AlGa2N3 [P3m1, No. 156], -1% biaxial strain in the (11-20) plane; HSE06@PBE; computed band gap: 3.86 eV [experimental value: AlGa2N3 (alloy, P63mc): band gap = 4.09 eV (film, photoluminescence peak)]
Hf2PbCaO6 [Amm2, No. 38], at 10 GPa; DFT-LDA; computed band gap: 2.98 eV
cinnabar HgTe [P3121, No. 152]; PBE+D3; computed band gap: 0.24 eV [experimental value: HgTe (phase not stated): band gap = 0.0 eV (zero-gap material)]
ZnSiN2 [P3m1, No. 156], +2.4% biaxial strain in the (0001) plane, other dimensions held; GW (G0W0 from PBE); computed band gap: 1.43 eV
TiSiC2 [P3m1, No. 156], +0.75% biaxial strain in the (0001) plane; RPBE; computed band gap: 1.09 eV
AuMgN [F-43m, No. 216]; DFT (PBE); computed band gap: 0.00 eV
Al2CO [Ima2, No. 46]; PBE+D3(BJ); computed band gap: 0.00 eV
WSi [P-6m2, No. 187]; r2SCAN meta-GGA; computed band gap: 0.00 eV